Calculated properties

We ran DFT (r2SCAN) on calciborite (calcium metaborate) and found that its formation energy per atom is -2.94 eV/atom. In the lab, CaB2O4 (orthorhombic, Pbcn) shows a formation enthalpy of -2031 kJ/mol.

We ran DFT (r2SCAN) on Al3 Cu1 La1 (#107) and found that its formation energy per atom is -0.51 eV/atom.

When Ge1 Ti7 (#40) is calculated with DFT (r2SCAN), the volume is 16.9 Å³ per atom.

We ran HSEsol on As6 Be4 Ge5 Te1 (#216) and found that its computed smallest direct gap is 0.87 eV, its density is 5.07 g/cc and its E$_{compound}$ − E$_{competing}$ phases is 14 meV per atom.

We ran DFT (r2SCAN) on O5 Rh1 Ti1 Y1 (#36) and found that its formation energy per atom is -2.63 eV/atom.

When B1 I6 Na3 (#12) is calculated with DFT (r2SCAN), the formation energy per atom is -0.90 eV/atom.

We ran DFT (r2SCAN) on Co1 Pd2 Te2 (#72) and found that its density is 9.54 g/cc, its E$_{compound}$ − E$_{competing}$ phases is 72 meV per atom, its cohesive energy is 3.72 eV/atom and its N(E$_{F}$) is 0.39 per eV per atom.

When VMnB2 (Amm2) is calculated with derived from the RPA on formation and cohesion (on r²SCAN's orbitals), the RPA heat of formation per unit mass is 1.778 kJ/g.

We ran r²SCAN+U+rVV10 on TiW2O7 (P21) and found that its formation energy per atom is -2.46 eV/atom.

We ran DFT (r2SCAN) on cotunnite-type zirconia and found that its volume is 10.1 Å³ per atom. When ZrO2 (P21/c) is measured, the volume is 11.70 Å³/atom (diffraction).

We ran DFT (r2SCAN) on In1 N2 Y1 (#63) and found that its formation energy per atom is -0.94 eV/atom.

When B4 Sc1 W1 (#65) is calculated with DFT (r2SCAN), the shear modulus G is 191 GPa and the Young modulus is 451 GPa.

We ran DFT (r2SCAN) on Ge1 W2 (#123) and found that its density is 15.79 g/cc, its E$_{compound}$ − E$_{competing}$ phases is 90 meV per atom, its cohesive energy is 6.51 eV/atom and its N(E$_{F}$) is 0.31 per eV per atom.

We ran DFT (r2SCAN) on B2 Mo2 O9 (#6) and found that its formation energy per atom is -2.22 eV/atom.

When Co1 Hf1 N3 Y1 (#12) is calculated with DFT (r2SCAN), the formation energy per atom is -1.36 eV/atom.

When As4 Ca8 Co3 Ga4 Mn1 O12 (#111) is calculated with DFT (r2SCAN), the computed bandgap is 0.00 eV.